First-principles data

[SevenNet-l3i5 (machine-learned potential)] MoW2C3 [Cm]: ΔEf = -0.21 eV per atom
[PET-MAD-S 1.6 (machine-learned potential)] Rb2SbBr6 [Fm-3m]: ΔEf = -1.40 eV per atom
[MACE-MPA-0 (machine-learned potential)] BaSrZrSnO6 [I4/mmm]: ΔEf = -2.85 eV per atom
[PBE] ZrV2W3Si3 [Amm2] (remark: doubtful: it includes the strain energy of another functional's geometry): ΔEf = -0.32 eV per atom
[LDA] MoSeTe [Pm] (remark: doubtful: it includes the strain energy of another functional's geometry): ΔEf = -0.40 eV per atom
[PBEsol] WTa [Cmmm] (remark: doubtful: it includes the strain energy of another functional's geometry): ΔEf = -0.05 eV per atom
[LDA] TaSnS4 [P2/m] (remark: doubtful: it includes the strain energy of another functional's geometry): ΔEf = -0.80 eV per atom
[LDA] M-TaYO4 [C2/c] (remark: doubtful: it includes the strain energy of another functional's geometry): ΔEf = -3.65 eV per atom; vs lab value: formation enthalpy -2067 kJ/mol, or -3.571 eV/atom (powder, 298 K, oxide melt solution calorimetry)
[PET-OMat-S (machine-learned potential)] ordered CrP0.5As0.5 [Pmn21]: ΔEf = -0.34 eV per atom
[revPBE] ordered Sb2Se1.5Te1.5 [C2/m] (remark: doubtful: it includes the strain energy of another functional's geometry): ΔEf = -0.17 eV per atom
[PBE] ZnSiO3 [Cm] (remark: doubtful: it includes the strain energy of another functional's geometry): ΔEf = -1.89 eV per atom; vs lab value: ZnSiO3 (phase not stated): formation enthalpy -1260 kJ/mol (298 K)
[r2SCAN] ordered Si0.5Ge0.5 [Ama2]: ΔEf = 0.01 eV per atom